DFT results

Compound & Space group & Theory & Remark & Result & expt. \\
\hline
Sr$_{4}$Nb$_{2}$O$_{9}$ & P6$_{3}$/m & r2SCAN & - & electronic permittivity 3.55; ionic permittivity 14.1; refractive index 1.89; birefringence 0.106; reflectance below the gap 0.094; electronic polarisability 25.8 Å³ per formula unit & - \\
Li2In2GeSe6 & Cc & r2SCAN and r2SCAN+rVV10 & - & electronic permittivity 5.89; ionic permittivity 4.02; refractive index 2.43; birefringence 0.170; reflectance below the gap 0.173; electronic polarisability 41.9 Å³ per formula unit & - \\
Rb$_{2}$Hg$_{2}$PdBr$_{8}$ & C2/m & HSE06 & - & electronic permittivity 3.77; refractive index 1.94; birefringence 0.242; reflectance below the gap 0.102; electronic polarisability 46.3 Å³ per formula unit & - \\
Fe(SCN)$_{2}$ & C2/m & r2SCAN+rVV10 and HSE06 & - & electronic permittivity 4.02; ionic permittivity 2.34; refractive index 2.00; birefringence 0.649; reflectance below the gap 0.112; electronic polarisability 13.8 Å³ per formula unit & - \\
Cu$_{2}$ScO$_{4}$ & I4$_{1}$/a & r2SCAN and PBEsol+U & - & electronic permittivity 10.0; ionic permittivity 7.21; refractive index 3.17; birefringence 0.580; reflectance below the gap 0.270; electronic polarisability 12.4 Å³ per formula unit & - \\
Al$_{4}$C$_{2}$SeS & I$\bar{4}$ & r2SCAN & - & electronic permittivity 6.32; ionic permittivity 4.01; refractive index 2.51; birefringence 0.073; reflectance below the gap 0.186; electronic polarisability 19.3 Å³ per formula unit & - \\
LaGa$_{3}$(BO$_{3}$)$_{4}$ & R32 & r2SCAN & - & electronic permittivity 3.40; refractive index 1.84; birefringence 0.087; reflectance below the gap 0.088; electronic polarisability 21.0 Å³ per formula unit; highest polar longitudinal frequency 1446 cm-1 & - \\
Sc(TeO3)F & Pnna & HSE06 & - & electronic permittivity 3.43; refractive index 1.85; birefringence 0.051; reflectance below the gap 0.089; electronic polarisability 9.49 Å³ per formula unit & - \\
TiP$_{2}$Se$_{6}$ & R3 & HSE06 & - & electronic permittivity 8.01; refractive index 2.83; birefringence 0.654; reflectance below the gap 0.228; electronic polarisability 38.7 Å³ per formula unit & - \\
K$_{3}$Cu$_{2}$O$_{4}$ & Cmcm & HSE06 & - & electronic permittivity 3.33; refractive index 1.82; birefringence 0.460; reflectance below the gap 0.085; electronic polarisability 15.4 Å³ per formula unit & - \\
CsPO$_{2}$N$_{2}$H$_{4}$ & P4$_{3}$2$_{1}$2 & HSE06 & - & electronic permittivity 2.51; refractive index 1.58; birefringence 0.011; reflectance below the gap 0.051; electronic polarisability 9.69 Å³ per formula unit & - \\
RhBO$_{3}$ & R$\bar{3}$c & HSE06 & - & electronic permittivity 5.30; refractive index 2.30; birefringence 0.100; reflectance below the gap 0.156; electronic polarisability 6.34 Å³ per formula unit & - \\
Cd$_{2}$OS & Cmc2$_{1}$ & r2SCAN & - & electronic permittivity 6.38; ionic permittivity 7.11; refractive index 2.53; birefringence 0.103; reflectance below the gap 0.187; electronic polarisability 11.6 Å³ per formula unit & - \\
AlTaO$_{4}$ & Pnc2 & r2SCAN & - & electronic permittivity 4.32; ionic permittivity 16.1; refractive index 2.08; birefringence 0.092; reflectance below the gap 0.123; electronic polarisability 7.60 Å³ per formula unit & - \\
C18H28FeN14O2Se2 & P-1 & HSE06 & - & electronic permittivity 2.90; refractive index 1.70; birefringence 0.160; reflectance below the gap 0.067; electronic polarisability 57.4 Å³ per formula unit & - \\
Co2(OH)3Cl & C2/m & r2SCAN+U and HSE06 & - & electronic permittivity 3.03; ionic permittivity 2.75; refractive index 1.74; birefringence 0.032; reflectance below the gap 0.073; electronic polarisability 9.46 Å³ per formula unit & - \\
Zn$_{2}$TiO$_{4}$ & Imma & HSE06 & - & electronic permittivity 4.42; refractive index 2.10; birefringence 0.162; reflectance below the gap 0.126; electronic polarisability 9.60 Å³ per formula unit & Zn2TiO4 (Fd-3m): refractive index 2.17 (at 589 nm) \\
CsNiPO$_{4}$·6H$_{2}$O & F$\bar{4}$3m & r2SCAN+U and HSE06 & has imaginary modes & electronic permittivity 2.27; refractive index 1.51; birefringence 0.000; reflectance below the gap 0.041; electronic polarisability 17.8 Å³ per formula unit; highest polar longitudinal frequency 3318 cm-1 & - \\
BiScV$_{2}$O$_{8}$ & P$\bar{3}$m1 & r2SCAN & has imaginary modes & electronic permittivity 4.35; refractive index 2.09; birefringence 0.156; reflectance below the gap 0.124; electronic polarisability 22.2 Å³ per formula unit; highest polar longitudinal frequency 1001 cm-1 & - \\
Sr$_{2}$TaO$_{3}$N & Cmcm & HSE06 & - & electronic permittivity 4.69; refractive index 2.17; birefringence 0.350; reflectance below the gap 0.136; electronic polarisability 13.6 Å³ per formula unit & - \\
Cs$_{3}$(B$_{12}$H$_{12}$)Cl & R$\bar{3}$m & HSE06 & - & electronic permittivity 2.79; refractive index 1.67; birefringence 0.003; reflectance below the gap 0.063; electronic polarisability 32.8 Å³ per formula unit & - \\
Sr$_{6}$Co(CN$_{2}$)$_{2}$N$_{3}$ & P2$_{1}$2$_{1}$2 & HSE06 & - & electronic permittivity 4.50; refractive index 2.12; birefringence 0.189; reflectance below the gap 0.129; electronic polarisability 35.7 Å³ per formula unit & - \\
V$_{4}$O$_{7}$F$_{5}$ & P1 & HSE06 & - & electronic permittivity 4.03; refractive index 2.01; birefringence 0.234; reflectance below the gap 0.112; electronic polarisability 23.7 Å³ per formula unit & - \\
LaYO$_{2}$(O$_{2}$) & Cm & HSE06 & - & electronic permittivity 3.77; refractive index 1.94; birefringence 0.097; reflectance below the gap 0.102; electronic polarisability 9.72 Å³ per formula unit & - \\
BaCu$_{2}$SnS$_{4}$ & C2 & HSE06 & - & electronic permittivity 5.62; refractive index 2.37; birefringence 0.374; reflectance below the gap 0.165; electronic polarisability 28.0 Å³ per formula unit & BaCu2SnS4 (trigonal P31): electronic permittivity 4.8 (film, spectroscopic ellipsometry) \\
CaZrN$_{2}$ & R$\bar{3}$m & HSE06 & - & electronic permittivity 7.53; refractive index 2.74; birefringence 0.278; reflectance below the gap 0.217; electronic polarisability 8.69 Å³ per formula unit & - \\
nordenskiöldine (CaSn(BO$_{3}$)$_{2}$) & - & HSE06 & - & electronic permittivity 2.99; refractive index 1.73; birefringence 0.117; reflectance below the gap 0.071; electronic polarisability 10.5 Å³ per formula unit & refractive index 1.66 (nordenskiöldine, dolomite type, at 589 nm, along c, natural mineral), size of the birefringence 0.118 (nordenskioldine) \\
InVO4 & I41/amd & r2SCAN & - & electronic permittivity 4.44; ionic permittivity 15.8; refractive index 2.11; birefringence 0.137; reflectance below the gap 0.127; electronic polarisability 9.36 Å³ per formula unit & - \\
BaCa$_{4}$Se$_{5}$ & C2/m & HSE06 & - & electronic permittivity 4.97; refractive index 2.23; birefringence 0.008; reflectance below the gap 0.145; electronic polarisability 37.8 Å³ per formula unit & - \\
Ba$_{2}$GdNbO$_{6}$ & I4/m & HSE06 & - & electronic permittivity 4.27; refractive index 2.07; birefringence 0.016; reflectance below the gap 0.121; electronic polarisability 19.1 Å³ per formula unit & - \\
Ba$_{2}$MoO$_{5}$ & P1 & r2SCAN & - & electronic permittivity 3.33; ionic permittivity 6.57; refractive index 1.82; birefringence 0.062; reflectance below the gap 0.085; electronic polarisability 16.2 Å³ per formula unit & - \\
Ta$_{2}$O$_{3}$(SeO$_{4}$)$_{2}$ & R$\bar{3}$m & r2SCAN and r2SCAN+rVV10 & has imaginary modes & electronic permittivity 3.82; refractive index 1.95; birefringence 0.145; reflectance below the gap 0.104; electronic polarisability 24.6 Å³ per formula unit; highest polar longitudinal frequency 1085 cm-1 & - \\